DFT results

CsMgSe2TeY (Cmcm) | r²SCAN+rVV10 | formation energy per atom -1.68 eV/atom
sodium hexafluorozirconate (Fm-3m) | HSE | average volume per atom 15.8 Å^3/atom; vs experiment: Na2ZrF6 (P21/c): volume 13.34 Å³/atom (diffraction)
ScAuSi (P-6m2) | r²SCAN | compression modulus 125 GPa
B2GdW (C2/m) | r²SCAN | average volume per atom 13.5 Å^3/atom